Calculated properties

| crystal | symmetry | case | functional | remark | result | experiment |
|---|---|---|---|---|---|---|
| GaBP2 | P3m1, trigonal | -0.8% (11-20) biaxial strain | HSE06 | - | calculated bandgap energy 0.74 eV | - |
| GaB4Sb3P2 | R3m, rhombohedral | - | r2SCAN | - | mean atomic volume 17.9 Å³ per atom | - |
| PuAl3 | Pm-3m | +4.5% biaxial strain in the (001) plane, other dimensions held | PBEsol | - | electronic DOS in a window of about ±0.4 eV centered on the Fermi energy 1.212 states/eV per atom; maximum phonon frequency at Γ (simulation cell) 256.8 cm-1; strain energy 44.18 meV/atom; average in-plane stress (tensile positive) 7.474 GPa | - |
| Cs2MgSi | Cmcm | - | PBEsol | - | ΔHf 0.04 eV/atom | - |
| zircon LuVO4 | - | -0.5% [110] uniaxial strain | PBEsol | - | average electron effective mass 1.09 m0 | - |
| In3GaAl3P7 | R3m, rhombohedral | - | HSE06 | - | cell length a 3.994 Å; c-axis length 68.66 Å; density ρ 3.738 g/cm³; mean distance to the closest neighbouring atom 2.409 Å; minimum distance from P to its nearest neighbors 2.356 Å; longest P–neighbour distance in the first coordination sphere 2.555 Å | - |
| LiPt2 | Fd-3m, cubic | - | OFR2 | - | mean atomic volume 16.5 Å³ per atom | volume = 18.29 Å³/atom (diffraction) |
| Pb2HfZrO6 | Fm-3m, cubic | - | PBEsol | without LO-TO splitting | maximum zone-center phonon frequency (no LO-TO splitting) 841 cm-1 | - |
| Ba2AlBi5 | I4mm, tetragonal | - | PET-OMat-S (machine-learned potential) | - | ΔHf -0.37 eV/atom | - |
| Au4Pb | I4/m, tetragonal | - | PET-OMAD-S (machine-learned potential) | - | Voigt–Reuss–Hill shear modulus 18.58 GPa; Young's modulus E in the Hill approximation 52.73 GPa; elastic stiffness constant C11 127.4 GPa; elastic stiffness constant C12 88.20 GPa; elastic stiffness constant C13 108.5 GPa; elastic stiffness constant C33 124.2 GPa | - |
| rutile PbO2 | - | +1% (001) biaxial strain | HSE06 | - | calculated minimum direct energy gap 0.209 eV; median ħω of optical transitions 5.276 eV | - |
| CBr4 | I-42m, tetragonal | external pressure of 3 GPa | SCAN+rVV10 | - | average electron effective mass 0.89 m0 | - |